DFT results

Q: What does r2SCAN+rVV10 give for AgCrS2 [R3m]?
A: The calculated density is 5.15 g/cm3, the decomposition energy (negative if stable) is -30 meV per atom and the cohesive energy E_c is 4.00 eV/atom.

Task: estimate the r2SCAN with independent particles and HSE06's gap, where absorption reaches 1 per μm result for Na3RhH4 [I4/mmm] (gap: HSE06, wavelength: 589, thickness: 500).
Answer: photon energy at which the absorption coefficient reaches 1 μm⁻¹ 1.52 eV

Q: What does r2SCAN+U give for MgCrO4 [I-4]?
A: The calculated density is 1.70 g/cm3 and the decomposition energy (negative if stable) is 102 meV per atom.

Task: estimate the DFT-r2SCAN result for intermetallic Zr3Pt3Al2 [P63/mcm, no. 193].
Answer: mean atomic volume 18.0 Å³/atom

Q: What does derived from G0W0 with the Bethe-Salpeter equation (from r2SCAN) give for KTaO3 [Pm-3m]?
A: The calculated absolute difference between the optical band gap and 3.9 eV is 0.24 eV.

Task: estimate the DFT-r2SCAN result for the sodium aluminum phosphide Na3AlP2 [Ibam, no. 72].
Answer: mean atomic volume 22.2 Å³/atom
In experiments on it, the volume is 22.63 Å³/atom (diffraction).

Task: estimate the r2SCAN+U result for CoMnFeO4 [C2/c].
Answer: total magnetic moment per atom 0.29 μ_B/atom

Q: What does DFT-r2SCAN give for Li2BeGeO4 [I-4, no. 82]?
A: The mean atomic volume is 9.3 Å³/atom.